Computed values

Compound & Symmetry & Case & Functional & Remark & Result & lab value \\
\hline
tetragonal NiFeLi₂O₄ & I-4m2 & - & GGA-PBEsol & - & ΔH_f -1.5 eV per atom & - \\
rhombohedral LuCsS₂ & R-3m & - & GGA-PBE & without LO-TO splitting & highest optical phonon frequency at Γ 270 cm⁻¹ & - \\
Al2PAs & P-4m2 & P-4m2 order with 22% unlike pairs & GGA-PBEsol & - & ΔH_f -0.5 eV per atom & - \\
Sc2InGaS6 & R3 & - & HSEsol & - & calculated electronic band gap 2.4 eV & - \\
beta-tritin tetranitride & - & -2% biaxial strain parallel to (0001) & SCAN & - & calculated electronic band gap 0.6 eV & unstrained Sn3N4 (γ, spinel, Fd-3m): band gap = 1.6 eV (direct, approximate) \\
tetragonal Al₄Sr & I4/mmm & +1.5% uniaxial strain parallel to [001] & PET-MAD-S 1.6 (machine-learned potential) & - & lowest q = 0 optical phonon frequency ν_opt (minus sign if imaginary) 98.88 cm⁻¹ & - \\
Cu2ZnSnS4 & I-42m & +1.6% biaxial strain in the (001) plane & GGA-PBE & - & E(ε) − E(0) 2.409 meV atom⁻¹; mean biaxial stress (tension positive) 1.242 GPa & - \\
rhombohedral AlLu₂YN₄ & R3m & - & r²SCAN & - & D_calc 8.753 g cm⁻³; average distance from each atom to its closest neighbor 2.290 Å; cell length a 3.282 Å; lattice parameter c 31.84 Å; average of the 6 shortest interatomic distances from the Lu site 2.342 Å & - \\
Si3C & P-4m2 & +2.4% biaxial strain in the (001) plane & GGA-PBEsol & - & calculated electronic band gap 0.0 eV & - \\
trigonal Cd₃SeTe₂ & P3m1 & - & GGA-PBEsol & - & calculated electronic band gap 0.2 eV & - \\
monoclinic HfZrO₄ (hafnium zirconate) & P2₁ & +3% biaxial strain parallel to (010) & GGA-PBEsol & - & cell volume per atom 12 Å3/atom & - \\
PbCu2O2 & I41/amd & - & GGA-PBE & doubtful & mean clamped-ion dielectric constant 9.530; mean long-wavelength refractive index 3.087 & - \\
Janus SnSSe & P3m1 & - & MACE-MPA-0+D3(BJ) (machine-learned potential) & - & G_Hill 19.48 GPa; polycrystalline Young's modulus (Hill) 48.67 GPa; elastic stiffness constant C11 109.7 GPa; elastic stiffness constant C12 37.78 GPa; elastic stiffness constant C13 8.33 GPa; elastic stiffness constant C33 30.36 GPa & - \\
orthorhombic ZnPtSc & Cmcm & - & GGA-PBEsol & - & D_calc 10.10 g cm⁻³; average distance from each atom to its closest neighbor 2.662 Å; cell length a 4.230 Å; b lattice parameter 9.121 Å; lattice parameter c 5.208 Å; average of the 11 shortest interatomic distances from the Pt site 2.799 Å & a = 4.253, b = 9.184, c = 5.233 Å (single crystal, single-crystal X-ray diffraction, on the paper's own axes) \\
trigonal ReNb₃S₄Se₄ & P3m1 & -2% biaxial strain parallel to (0001) & r2SCAN+D3(BJ) & - & cell length a 3.307 Å; lattice parameter c 24.83 Å; D_calc 6.421 g cm⁻³; average distance from each atom to its closest neighbor 2.474 Å; distance from selenium to the closest atom in its first coordination shell 2.511 Å; largest Se–ligand distance in the first coordination shell 2.582 Å & - \\
cubic FeTiSr₂O₆ & Fm-3m & - & r²SCAN & - & cell volume per atom 11 Å3/atom & - \\